Simulation summary

HSE06@PBE gives MgCd2SeTe2 (P3m1, #156) a calculated band gap of 1.15 eV.

PBE0@PBE predicts that MoSTe (Cm, #8) has a calculated band gap of 1.73 eV.

rSCAN predicts that the (1 0 0) face of ZnHg2Cd2S5 (Imm2, #44) (4.1 Å film) has a calculated band gap of 1.95 eV.

PBE0+D3(BJ) predicts that the (0 1 0) face of GeSiO4 (P21/c, #14) (8.7 Å film) has a calculated band gap of 5.42 eV.

DFT-r2SCAN gives the (001) surface of Ni3Sn2 (Pnma) (12.3 Å film) a calculated band gap of 0.00 eV.

DFT-HSE06 predicts that SnSiGeO6 (P1, #1) has a calculated band gap of 4.82 eV.

DFT-PBE predicts that the (11-20) surface of CrN (P-6m2) (5.3 Å film) (remark: doubtful) has a calculated band gap of 0.00 eV.

DFT (LDA) predicts that the (1 0 0) face of Zn3SSe2 (Cmc21, #36) (17.6 Å film) has a calculated band gap of 1.73 eV.

DFT-PBE predicts that AlYO3 (R-3c, #167) has a calculated band gap of 5.06 eV.

HSE06@PBE predicts that Al8GaInP10 (Pm, #6) has a calculated band gap of 2.08 eV.

Experiment gives CuAgS (room-temperature orthorhombic (beta), Cmc21) a band gap of 1.25 eV (powder, 300 K, diffuse reflectance). vdW-DF-cx gives CuAgS (Cmcm, #63) a calculated band gap of 0.33 eV.

DFT (LDA) gives the (100) surface of GeSi5 (Imm2) (7.8 Å film, hydrogen-capped) a calculated band gap of 1.09 eV.

In experiments on HfO2 (phase not stated), the band gap is 6.0 eV (gate dielectric). DFT-HSE06 predicts that the (0 0 1) face of anatase HfO2 (I41/amd, #141) (13.2 Å film) has a calculated band gap of 5.04 eV.

DFT-r2SCAN predicts that the (0 0 1) face of FeB-type NiY (13.5 Å film) has a calculated band gap of 0.00 eV.

SCAN predicts that SnTi3O8 (P3m1, #156) has a calculated band gap of 3.98 eV.

PBE0+D3(BJ)-ATM predicts that Cu2SO4 (Fddd, #70) has a calculated band gap of 3.78 eV.

Experimentally, Bi2Te2Se (R-3m) has a band gap of 0.3 eV (n-type). HSE06@PBE predicts that a free-standing 2D crystal of Bi2Te2Se (R-3m, #166) (3 layers) has a calculated band gap of 0.61 eV.

revPBE+D3(BJ)+SOC gives Ge3Si (Cm) a calculated band gap of 0.38 eV.

rev-vdW-DF2 gives TiHf3S8 (P2/m, #10) a calculated band gap of 0.33 eV.

HSE06@PBE gives Al2TeSe (R3m, #160) a calculated band gap of 1.42 eV.

DFT-PBE predicts that a (001)-oriented slab of SiO2 (about 9 Å thick, with S for the outermost O) has a calculated band gap of 2.93 eV.

Measurements on bulk PtLaGe (tI12 (LaPtSi type), I41md) find a band gap of 0 eV (a metal, no gap). DFT-PBEsol predicts that the (1 1 0) face of PtLaGe (I41md, #109) (7.6 Å film) has a calculated band gap of 0.00 eV.

DFT-PBEsol predicts that Hg4SeS3 (P-43m) has a calculated band gap of 0.00 eV.

Experimentally, WSSe (P3m1) has an optical gap of 1.89 eV (film, 1 layer, 4 K, reflectance contrast and photoluminescence). HSE06@PBE predicts that a sheet of WSSe (P-3m1) (4 layers) has a calculated band gap of 1.30 eV.